Calculated properties

Compound  Symmetry  System  Method  Result  observed
Y2C  R-3m  (0001) plane strained biaxially by -3%, remaining dimensions unchanged  r²SCAN  density of states within about 0.2 eV of the Fermi energy 0.741 states/eV per atom; Fermi-surface average of vF 2.619 10⁵ m/s; polarization-averaged intraband plasma energy 2.714 eV; unscreened plasma energy in the basal plane 3.056 eV; intraband plasma frequency ωp (E ∥ c) 1.848 eV; direction-averaged ρλ 18.88 10⁻¹⁶ Ω m²  -
fcc Cu  -  -  WC  density of states within about 0.2 eV of the Fermi energy 0.298 states/eV per atom; Fermi-surface average of vF 10.88 10⁵ m/s; polarization-averaged intraband plasma energy 9.092 eV; direction-averaged ρλ 6.514 10⁻¹⁶ Ω m²  plasma energy 8.76 eV (Drude fit to optical data)
ZrNbC  R3m  -  optB88-vdW  density of states within about 0.2 eV of the Fermi energy 0.699 states/eV per atom; Fermi-surface average of vF 3.686 10⁵ m/s  -
TaNbN2  Pmm2  -  r²SCAN  density of states within about 0.2 eV of the Fermi energy 0.039 states/eV per atom  -
face-centered cubic Pt  -  under uniaxial strain of -0.8% in the [110] direction  PBEsol  density of states within about 0.2 eV of the Fermi energy 1.778 states/eV per atom; Fermi-surface average of vF 4.378 10⁵ m/s; polarization-averaged intraband plasma energy 8.892 eV; direction-averaged ρλ 3.454 10⁻¹⁶ Ω m²; strain energy 0.560 meV atom⁻¹; uniaxial stress σ (positive in tension) -1.663 GPa  unstrained Pt (Fm-3m): plasma energy 5.15 eV (Drude fit by eye to infrared optical constants)
CuNi2Si  Fm-3m  constrained to the LiNi2Si lattice  WC  density of states within about 0.2 eV of the Fermi energy 0.498 states/eV per atom; Fermi-surface average of vF 6.194 10⁵ m/s; largest local magnetic moment (spin contribution) 0.000 Bohr magnetons  -
Ti2CuAl  I4/mmm  -  PBE  density of states within about 0.2 eV of the Fermi energy 1.161 states/eV per atom; Fermi-surface average of vF 3.217 10⁵ m/s  -
alpha-Ti  P63/mmc  -3.6% biaxial strain in the (0001) plane, other dimensions held  LDA  density of states within about 0.2 eV of the Fermi energy 1.066 states/eV per atom; polarization-averaged intraband plasma energy 4.032 eV; unscreened plasma energy in the basal plane 3.862 eV; intraband plasma frequency ωp (E ∥ c) 4.351 eV; direction-averaged ρλ 10.80 10⁻¹⁶ Ω m²; ρλ figure of merit for basal-plane transport 12.68 10⁻¹⁶ Ω m²  unstrained Ti (P63/mmc): plasma energy 2.52 eV (Drude fit by eye to infrared optical constants)